Simulation summary

According to PET-OMat-S (machine-learned potential), KTl2Br3 [Immm] has a wavenumber of the lowest-lying optical phonon at the Brillouin zone centre (negative if imaginary) of 28.03 cm^-1.
According to hybrid DFT (HSE06), the (11-20) surface of Al3 As2 In1 N2 [P3m1] (5.5 Å slab) has a theoretical min. direct gap of 1.454 eV.
According to GW (G0W0@r2SCAN), v_O (q = 0) (2-fold site) in thallium aluminum molybdate (TlAlMo2O8) [P-3m1] (supercell size: 36 atoms) (remark: doubtful) has a theoretical largest energy gap near the Fermi level of 3.634 eV.
According to DFT (r2SCAN), Rb4AlIn5 [I4mm] (remark: doubtful: the cell and its end members may not have kept one structure) has an energy of mixing ΔE_mix (reference states: Rb2In3 and Rb2Al3, both in space group I4/mmm) of 31.17 meV/atom.
According to hybrid DFT (HSE06), the (001) surface of Sr1 Zn1 [Pnma] (9.3 Å slab) (remark: doubtful: it includes the strain energy of another functional's geometry) has a surface energy of 0.51 J/m².
At the PET-MAD-S 1.6+D3(BJ) (machine-learned potential) level, the (10-10) surface of Cd2 Mg1 S3 [P-3m1] (6.5 Å slab) shows a surface energy of 1.20 J/m².
At the DFT (LDA) level, the (010) surface of Ca2 Cu1 Ni1 Sn4 [Amm2] (10.9 Å slab) shows an E_vac − EF of 4.00 eV.
At the MS-B86bl level, the (111) surface of As1 Fe3 [Pm-3m] (6.2 Å slab) (remark: doubtful: it includes the strain energy of another functional's geometry) shows a surface energy of 1.34 J/m².
At the SevenNet-l3i5 (machine-learned potential) level, lead metastannate (PbSnO3) [C2/m] shows a volume of 16.3 Å³/atom. Experimentally, PbSnO3 (Fd-3m) has a volume of 15.39 Å³/atom (diffraction).
At the EAM (force field) level, CoNiCu6 [P3m1] shows a volume of 11.8 Å³/atom.
At the r2SCAN+rVV10 level, Sb substituting for Sn (site 1 of 2) in MgSnO2 [Pmm2] (1 in 6) shows an a-axis lattice constant of 3.714 Å, a b-axis length of 11.42 Å, a lattice parameter c of 4.564 Å, an average nearest-neighbor distance at the 4-coordinate dopant site of 2.099 Å and a ΔV/V (per-atom volumes) of -3.231 %.
At the PBEsol+D3(BJ) level, a sheet of CuO2 [R-3m] (4 layers) shows a D(E) averaged from about 0.2 eV below to about 0.2 eV above EF of 1.056 states/eV per atom.
According to DFT (r2SCAN), Pd_i (q = 0) in As1 Mn1 Pd1 Pt4 [P4/mmm] (supercell size: 28 atoms) has a D(E) averaged from about 0.4 eV below to about 0.4 eV above EF of 0.373 states/eV per atom, a near-EF spin polarization of 24.40 %, a net μ_spin per cell of 18.03 Bohr magnetons and a maximum spin magnetic moment on a single atom of 4.300 Bohr magnetons.
According to DFT (LDA), the (110) surface of CsCl-type YAl (12.6 Å slab) (remark: doubtful: it includes the strain energy of another functional's geometry) has a surface energy of 1.32 J/m².
At the DFT (LDA) level, a (100) film of AgZnVO4 (about 8 Å thick, with Se for the outermost O) shows an ionisation energy of 5.78 eV.
According to DFT (LDA), pentaniobium trisilicide (Nb5Si3) [Fmmm] has a D(E) averaged from about 0.4 eV below to about 0.4 eV above EF of 0.436 states/eV per atom.
According to DFT (LDA), a 2D sheet of Ga2 S1 Se1 [R3m] (2L) has an effective mass of electrons of 0.40 m₀.
According to HSE12s, Cl_Te (5-fold site) in Sc3 Te4 [Cmmm] (on 1 of 16 sublattice sites) has a D(E) averaged from about 0.4 eV below to about 0.4 eV above EF of 0.349 states/eV per atom.
According to DFT (r2SCAN), Pb_Ge in Ge1 Ti2 [I4/mmm] (on 1 of 10 sublattice sites) has an a-axis lattice constant of 3.705 Å, a lattice parameter c of 14.44 Å, an average nearest-neighbor distance at the 9-coordinate dopant site of 2.826 Å and a ΔV/V (per-atom volumes) of 2.239 %.
According to MS-B86bl, Y3Ir2In4 [P-6] (remark: doubtful: it includes the strain energy of another functional's geometry) has a ΔHf of -0.69 eV atom⁻¹.
At the DFT (r2SCAN) level, the (110) surface of yttrium orthotantalate (YTaO4) [I41md] (12.2 Å slab) shows a surface energy of 0.98 J/m².
According to hybrid DFT (HSE06), the (11-20) surface of N4 Nb1 Zr3 [R-3m] (6.4 Å slab) has a D(E) averaged from about 0.2 eV below to about 0.2 eV above EF of 0.358 states/eV per atom.
At the DFT (r2SCAN) level, In1 La1 Te3 Zn1 [P21/m] shows a harmonic mean of the directional hole effective masses of 0.470 m₀, a Hill shear modulus of 13.00 GPa, a VRH-averaged elastic modulus E of 31.92 GPa, a ν_VRH of 0.228, a longitudinal acoustic velocity (polycrystalline average) of 2.611 km/s and a speed of sound (shear waves, polycrystal) of 1.550 km/s.
At the DFT (LDA) level, a neutral I-on-Br antisite in Sr2H2BrI [P4mm] (24-atom cell, from the pure elements) (remark: doubtful: it includes the strain energy of another functional's geometry) shows an energy of formation of 0.46 eV.
According to PET-OMAD-S (machine-learned potential), Al1 As1 Ga2 Se3 [Cm] has a wavenumber of the lowest-lying optical phonon at the Brillouin zone centre (negative if imaginary) of 40.70 cm^-1.
According to MACE-MPA-0 (machine-learned potential), the (0001) surface of Au2Bi3 [P63/mmc] (13.3 Å film) has a surface energy of 0.29 J/m².
At the rVV10 level, a sheet of ZrPtSSe3 [Pm] (1 layer) shows an effective mass of electrons of 0.41 m₀.
At the N12 level, the (11-20) surface of Au1 Cu1 F6 [R-3] (10.6 Å slab) shows an electron affinity of 8.65 eV.
At the hybrid DFT (HSE06) level, Ga_In (q = 0) in B2 Ga1 In1 Nb4 [P-6m2] (supercell size: 32 atoms) shows a D(E) averaged from about 0.4 eV below to about 0.4 eV above EF of 0.246 states/eV per atom.
According to PET-OMat-S (machine-learned potential), Al1 Ga1 N1 P1 [Pmn21] has a compression modulus of 104 GPa.
According to DFT (PBEsol), a neutral N interstitial in Cu3Ge [P63/mmc] (24-atom cell, Cu-rich) has an energy of formation of 2.37 eV.
According to rev-vdW-DF2, Sc_Ti (site 2 of 3) in Mg1 Ni6 Ti5 [C2/m] (on 1 of 10 sublattice sites) (remark: doubtful: it includes the strain energy of another functional's geometry) has a ΔE_sub of -0.15 eV.